DFT results

At the mTASK level, BaSrCd2Bi2H2 (P4mm) (1 + 1 superlattice) shows a photon energy at which the absorption coefficient reaches 10 μm⁻¹ of 2.473 eV, a R(589 nm) of 32.52 %, a n(589 nm) of 3.651, a n(193 nm) of 0.748 and an optical constant k at λ = 193 nm of 1.816. At the DFT (LDA) level, a sheet of Mg2Ga2S5 (two layers, parallel, S over Ga) shows an ionisation energy of 5.63 eV. According to DFT-r2SCAN, Sr2Rh (Fm-3m) has an E_f of -0.12 eV/atom. According to MS0, Ti2Co2Ni2GaAl (P-4m2) has a DOS near EF (about ±0.4 eV) of 0.858 states/eV per atom. At the SevenNet-l3i5 (machine-learned potential) level, BaCaZrPbO6 (Cm) (1 + 1 superlattice) shows a highest Γ-point phonon frequency of the simulation cell of 686.4 1/cm. At the DFT-HSE06 level, U2BiSbTe2 (P-4m2) (1 + 1 superlattice) shows a DOS near EF (about ±0.4 eV) of 0.467 states/eV per atom, a spin polarization ratio near the Fermi energy of 67.38 % and a maximum spin magnetic moment on a single atom of 2.678 μB. At the DFT-HSE06 level, Hf2ZrTaW4Si4 (Amm2) (1 + 1 superlattice) shows an atomic volume of 15.9 A^3/atom. According to SevenNet-l3i5 (machine-learned potential), LaRh2Si2N (I4/mmm) has a second-order elastic constant C44 of 31.58 GPa, a ν_VRH of 0.398, a longitudinal wave velocity of the polycrystalline aggregate of 5.572 km/s, a transverse sound velocity vt of the polycrystalline aggregate of 2.298 km/s and a Debye temperature (elastic) of 305.8 K. According to DFT-PBEsol, YInO3 (yttrium indium oxide) (P6_3/mmc) has a theoretical band gap of 2.09 eV. As measured, YInO3 (P63cm) has a band gap of 3.8 eV (powder, diffuse reflectance edge). At the DFT-r2SCAN level, Ba2Sr2SeSTe2 (Pm) (2 + 2 superlattice) shows an atomic volume of 36.6 A^3/atom. At the DFT-r2SCAN level, TiCo2P2 (P-3m1) shows an atomic volume of 12.8 A^3/atom. According to DFT (LDA), CuIn2AsS2 (I-4m2) has an E_f of -0.44 eV/atom. According to DFT-PBEsol, Mg2PN3 (Cmc21) has an E_f of -1.08 eV/atom. At the PET-MAD-S 1.6 (machine-learned potential) level, Hf2Zr2CN2 (P2) (2 + 2 superlattice) shows a shear modulus (VRH average) of 137.8 GPa, a polycrystalline Young's modulus (Hill) of 330.7 GPa, a ν_VRH of 0.200, a longitudinal wave velocity of the polycrystalline aggregate of 6.088 km/s, a transverse sound velocity vt of the polycrystalline aggregate of 3.730 km/s and a Debye temperature (elastic) of 510.2 K. According to AM05, Cs2PdBi2 (Cmcm) has a theoretical band gap of 0.52 eV. According to r2SCAN+rVV10, Ge4SSe3 (Pm) has an average distance from Ge to its 3 nearest neighbors of 2.527 angstrom.